First-principles data

In experiments on CsBi4Te6 (C2/m), the volume is 36.49 Å³/atom (293 K, diffraction).
Task: estimate the revPBE result for cesium bismuth telluride (C2/m, No. 12) (remark: it relaxed far from the starting structure).
Answer: volume 41 Å3/atom

In the lab, GeNa2S4Sr (R3c) shows a volume of 23.15 Å³/atom (296 K, diffraction).
Task: estimate the r2SCAN+D3 result for GeNa₂S₄Sr (R3c, No. 161).
Answer: volume 23 Å3/atom